compound; space group; system; method; remark; result; measured
trigonal titanium oxide Ti6O; No. 162; [11-20] axis strained by +2%, remaining dimensions unchanged; GGA-PBEsol; -; "DOS within ~0.2 eV of E_F 0.780 states/eV per atom; strain energy 4.139 meV per atom; uniaxial stress σ (positive in tension) 4.371 GPa"; -
rhombohedral In2S2Te; No. 160; -; r2SCAN+rVV10; -; formation energy per atom -0.60 eV/atom; -
BiAlF6; R-3; -; r²SCAN; -; formation energy per atom -3.19 eV/atom; -
rhombohedral In2Al2As3Sb; No. 160; uniaxially strained by +1% along [1-100]; HISS; -; "calculated smallest direct gap 0.614 eV; strain energy 0.799 meV per atom; uniaxial stress σ (positive in tension) 0.967 GPa"; -
orthorhombic Ge3Si; No. 51; biaxial ε_∥ = +3%, (010) plane; LDA; -; volume 22.2 Å³/atom; -
rhombohedral Mg6ZnSe3Te4; No. 160; -; mBJ; -; electron effective mass m* 0.24 m0; -
InAs; P42/mnm; -; GGA-PBEsol; -; "stiffness matrix element C44 18.76 GPa; ν_VRH 0.337; estimated Vickers hardness (empirical correlation) 2.799 GPa; longitudinal acoustic velocity (polycrystalline average) 3.781 km/s; polycrystalline shear wave velocity 1.874 km/s; Debye temperature from elastic constants 201.9 K"; "InAs (F-43m): Poisson's ratio = 0.3, longitudinal speed of sound = 4.28 km/s, transverse speed of sound = 2.35 km/s, Debye temperature = 249 K (bulk value); InAs (sphalerite, F-43m): Vickers hardness = 3.3 GPa"
cubic magnesium carbide Mg2C; No. 225; -; SevenNet-0+D3(BJ) (machine-learned potential); -; volume 12.8 Å³/atom; -
orthorhombic lead selenide Pb3Se4; No. 55; -; r²SCAN; -; lowest optical phonon frequency at Γ (imaginary shown as negative) 17.12 cm⁻¹; -
tetragonal cesium sodium oxide CsNaO; No. 129; -; DD-RSH-CAM; -; calculated smallest direct gap 3.631 eV; -
orthorhombic copper silicide Cu5Si; No. 65; -; GGA-PBEsol; -; volume 11.4 Å³/atom; -
Au7Cu; Fmmm; -; EAM (force field); -; "Hill-averaged shear modulus G_H 31.73 GPa; VRH Young's modulus 89.45 GPa; ν_VRH 0.410; longitudinal acoustic velocity (polycrystalline average) 3.369 km/s; polycrystalline shear wave velocity 1.317 km/s; Debye temperature from elastic constants 175.1 K"; -
monoclinic magnesium hafnium zirconium nitride Mg3HfZr2N6; No. 12; -; r²SCAN; doubtful; electron effective mass m* 0.37 m0; -
monoclinic In3Ga3SSe5; No. 8; -; HSE06+D3(BJ); -; "calculated smallest direct gap 1.487 eV; hole effective mass (harmonic mean over directions) 0.291 m0; Hill-averaged shear modulus G_H 19.78 GPa; VRH Young's modulus 49.64 GPa; ν_VRH 0.255"; -
monoclinic intermetallic Au3CuAg2; No. 12; uniaxially strained by -1.5% along [010]; PET-MAD-S 1.6 (machine-learned potential); -; lowest optical phonon frequency at Γ (imaginary shown as negative) 61.04 cm⁻¹; -
Ta2Se5; Cmmm; -; r²SCAN; -; formation energy per atom -0.48 eV/atom; -
tetragonal rubidium lithium calcium telluride RbLiCaTe2; No. 119; -; GGA-PBEsol; -; calculated band gap 2.21 eV; -
orthorhombic tantalum silicide TaSi; No. 62; -; LDA (VWN); -; DOS within ~0.2 eV of E_F 0.537 states/eV per atom; -
Hf4FeNi; P4/mmm; -; HSE12; -; calculated band gap 0.00 eV; -
Nb2Ru3; I4/mmm; -; PET-OMat-S (machine-learned potential); -; maximum zone-centre vibrational frequency of the computational cell 254.2 cm⁻¹; -
tetragonal intermetallic Nb2Tl; No. 139; -; r²SCAN; -; volume 19.7 Å³/atom; -
hexagonal CrSi2; -; biaxial ε_∥ = -2%, (0001) plane; BLYP; without LO-TO splitting; maximum zone-center phonon frequency (no LO-TO splitting) 435 cm⁻¹; unstrained CrSi2 (P6422): highest zone-centre phonon = 456 cm⁻¹ (single crystal, 295 K, circularly polarised Raman)
hexagonal tungsten vanadium nitride W4VN5; No. 187; -; MACE-MPA-0 (machine-learned potential); -; volume 9.6 Å³/atom; -
cubic intermetallic ZrAgCu4; No. 216; -; MACE-MPA-0 (machine-learned potential); -; lowest optical phonon frequency at Γ (imaginary shown as negative) 98.53 cm⁻¹; -